| Compound | Space group | System | Functional | Result | observed |
|---|---|---|---|---|---|
| rhombohedral PtN2O2 | R-3m, No. 166 | at 2 GPa | HSE06+D3 | volume 12.9 Å³ per atom | - |
| Mn2FeNi | Pmm2 | - | MACE-MPA-0 (machine-learned potential) | lowest optical phonon at the zone centre (negative if imaginary) 123.4 cm⁻¹ | - |
| tetragonal PtSr2H4 | I4/mmm, No. 139 | +2% biaxial strain in the (001) plane, other dimensions held | DFT-r2SCAN | lowest optical phonon at the zone centre (negative if imaginary) 76.47 cm⁻¹ | - |
| PbO | Pnma | -1% biaxial strain in the (100) plane | rVV10 | theoretical smallest direct gap 1.649 eV | unstrained PbO (P4/nmm): smallest direct gap = 2.84 eV (300 K, optical absorption) |